Cd5S2Se3 (I-4m2) by PBEsol (remark: without LO-TO splitting) → highest zone-center phonon frequency 273 cm-1
β-cristobalite silica (I-42d), +4.5% biaxial strain in the (110) plane, other dimensions held by non-SCC DFTB (tight binding) (remark: without LO-TO splitting) → highest zone-center phonon frequency 1191 cm-1; vs measured: unstrained SiO2 (P42/mnm): highest zone-centre phonon = 966.2 cm⁻¹ (Raman)
2H-tin disulfide (P-3m1), -1.5% biaxial strain in the (0001) plane by rev-vdW-DF2 (remark: without LO-TO splitting) → highest zone-center phonon frequency 339 cm-1; vs measured: unstrained SnS2 (P-3m1): highest zone-centre phonon = 339 cm⁻¹ (single crystal, room-temperature far-infrared reflectivity)
VMn2 (I4/mmm) by HSE06 (remark: without LO-TO splitting) → highest zone-center phonon frequency 388 cm-1
WCo4Al3 (I4/mmm) by r²SCAN (remark: without LO-TO splitting) → highest zone-center phonon frequency 391 cm-1
Mn2CdZnO4 (I-42m), on the lattice of Mg2CdZnO4 by PBEsol (remark: without LO-TO splitting) → highest zone-center phonon frequency 514 cm-1
AgTlTe (P-6m2) by PBEsol (remark: without LO-TO splitting) → highest zone-center phonon frequency 156 cm-1
BaCaIrGa (R3m) by PET-OMAD-S (machine-learned potential) (remark: without LO-TO splitting) → highest zone-center phonon frequency 222 cm-1
Mn2Bi (P4/nmm) by SevenNet-l3i5 (machine-learned potential) (remark: not the ground state; without LO-TO splitting) → highest zone-center phonon frequency 206 cm-1
Ti2SiC (R3m) by PBEsol (remark: without LO-TO splitting) → highest zone-center phonon frequency 655 cm-1
Cu2CdSnSTe3 (Cm), at 1 GPa by PBEsol (remark: without LO-TO splitting) → highest zone-center phonon frequency 296 cm-1
silver aluminum sulfide (AgAlS2) (P3m1), +0.75% biaxial strain in the (11-20) plane by PBEsol (remark: without LO-TO splitting) → highest zone-center phonon frequency 441 cm-1
dicobalt carbide (Co2C) (Pnnm), -2.25% biaxial strain in the (001) plane, other dimensions held by PET-OMat-S (machine-learned potential) (remark: without LO-TO splitting) → highest zone-center phonon frequency 724 cm-1
HfZrZn2 (P4/mmm) by PBEsol (remark: without LO-TO splitting) → highest zone-center phonon frequency 190 cm-1
La3Ga2 (I4/mmm), on the lattice of La3Cd2 by HSEsol (remark: without LO-TO splitting) → highest zone-center phonon frequency 112 cm-1
Ta4NbMoC3 (P3m1) by PBEsol (remark: without LO-TO splitting) → highest zone-center phonon frequency 670 cm-1
Pt2Si (I4/mmm), +2% uniaxial strain along [001] by r²SCAN (remark: without LO-TO splitting) → highest zone-center phonon frequency 327 cm-1
Mg4ZnCdAs4 (Cm) by PET-OMat-S (machine-learned potential) (remark: without LO-TO splitting) → highest zone-center phonon frequency 266 cm-1
Li2SnSSe2 (Imm2) by HSE06 (remark: without LO-TO splitting) → highest zone-center phonon frequency 349 cm-1
LiRu2B2 (P4/mbm) by PBEsol (remark: without LO-TO splitting) → highest zone-center phonon frequency 743 cm-1
GaAl2Sb3 (I-4m2) by PBEsol (remark: without LO-TO splitting) → highest zone-center phonon frequency 334 cm-1
HgCd4Se5 (I-4) by PET-OMAD-S (machine-learned potential) (remark: without LO-TO splitting) → highest zone-center phonon frequency 189 cm-1
Ba2Cu2STeSe (Cm) by PBEsol (remark: without LO-TO splitting) → highest zone-center phonon frequency 272 cm-1
wurtzite zinc telluride (P63mc), +2% biaxial strain in the (11-20) plane by PBEsol+D3(BJ) (remark: without LO-TO splitting) → highest zone-center phonon frequency 196 cm-1; vs measured: unstrained ZnTe (zinc blende, F-43m): highest zone-centre phonon = 177 cm⁻¹ (single crystal, 300 K, off-resonance Raman)
HfZr3Cu2 (P4mm) by HSE06 (remark: without LO-TO splitting) → highest zone-center phonon frequency 205 cm-1
2H-copper aluminum oxide (P63/mmc) by PBEsol (remark: without LO-TO splitting) → highest zone-center phonon frequency 835 cm-1; vs measured: CuAlO2 (delafossite, R-3m): highest zone-centre phonon = 767 cm⁻¹ (powder, Raman spectroscopy)
Mo2Ru4AgAl (R-3m), -3.6% uniaxial strain along [0001] by HSE06 (remark: without LO-TO splitting) → highest zone-center phonon frequency 415 cm-1
ZnPbF6 (R-3), +3% uniaxial strain along [1-100], other dimensions held by MACE-MPA-0 (machine-learned potential) (remark: without LO-TO splitting) → highest zone-center phonon frequency 497 cm-1
CrSi (P213) by PBEsol (remark: without LO-TO splitting) → highest zone-center phonon frequency 489 cm-1
TiTa2Si6 (C222) by PBEsol (remark: without LO-TO splitting) → highest zone-center phonon frequency 417 cm-1
In3Ga2As2P3 (R3m) by SevenNet-0 (machine-learned potential) (remark: without LO-TO splitting) → highest zone-center phonon frequency 323 cm-1
MgCdO2 (R3m) by LDA (remark: without LO-TO splitting) → highest zone-center phonon frequency 573 cm-1